Plasma energy, by material and method

### potassium graphite (KC8)
| source | value | notes |
|---|---|---|
| r2SCAN meta-GGA | 4.18 eV | calculated |
| expt. | 5.8 eV | unscreened, graphite intercalation compound, EELS |

### B20 MnSi (P213)
| source | value | notes |
|---|---|---|
| r2SCAN, from the optical spectrum | 2.86 eV | calculated |
| r2SCAN meta-GGA | 2.83 eV | calculated |
| expt. | 2.3 eV | infrared optical conductivity |
| expt. | 2.32 eV | generalised Drude fit to infrared conductivity |

### NbSe3 (P21/m)
| source | value | notes |
|---|---|---|
| r2SCAN+rVV10 | 1.74 eV | calculated |
| r2SCAN+rVV10, from the Fermi surface | 1.74 eV | calculated |
| DFT (PBEsol) | 1.7 eV | calculated |
| expt. | 1.15 eV | along chain direction |

### IrTe2 (P-3m1)
| source | value | notes |
|---|---|---|
| r2SCAN meta-GGA | 4.76 eV | calculated |
| PBE+D3(BJ) | 5.282 eV | calculated |
| r2SCAN, from the optical spectrum | 5.03 eV | calculated |
| DFT (PBE) | 4.747 eV | calculated |
| PBEsol+SOC | 4.6 eV | calculated |
| rev-vdW-DF2 | 4.99 eV | calculated |
| r2SCAN+rVV10, from the optical spectrum | 5.02 eV | calculated |
| DFT (PBEsol) | 5.173 eV | calculated |
| expt. | 4.84 eV | single crystal, in the basal plane, 300 K, reflectance |

### C40 TaSi2
| source | value | notes |
|---|---|---|
| PBEsol+SOC | 3.5 eV | calculated |
| r2SCAN+rVV10, from the optical spectrum | 3.66 eV | calculated |
| r2SCAN meta-GGA | 3.65 eV | calculated |
| r2SCAN, from the Fermi surface | 3.65 eV | calculated |
| expt. | 2.7 eV | optical |
| expt. | 3.45 eV | optical |

### Cu (Fm-3m)
| source | value | notes |
|---|---|---|
| DFT (PBE) | 8.932 eV | calculated |
| vdW-DF2 | 9.013 eV | calculated |
| rVV10 | 8.889 eV | calculated |
| r2SCAN+D3(BJ) | 9.37 eV | calculated |
| DFT (PBEsol) | 9.082 eV | calculated |
| MS0 | 9.221 eV | calculated |
| r2SCAN meta-GGA | 9.262 eV | calculated |
| SCAN+rVV10 | 9.353 eV | calculated |
| expt. | 8.8 eV | Drude fit to optical data |

### CaFe2As2 (I4/mmm)
| source | value | notes |
|---|---|---|
| r2SCAN meta-GGA | 1.33 eV | calculated |
| expt. | 1.86 eV | single crystal, in the basal plane, 300 K, ab-plane reflectance |

### tetragonal WSi2
| source | value | notes |
|---|---|---|
| DFT (PBEsol) | 2.79 eV | calculated |
| r2SCAN meta-GGA | 2.72 eV | calculated |
| r2SCAN, from the optical spectrum | 2.72 eV | calculated |
| PBEsol+SOC | 2.7 eV | calculated |
| r2SCAN, from the Fermi surface | 2.73 eV | calculated |
| expt. | 1.8 eV | along c, optical |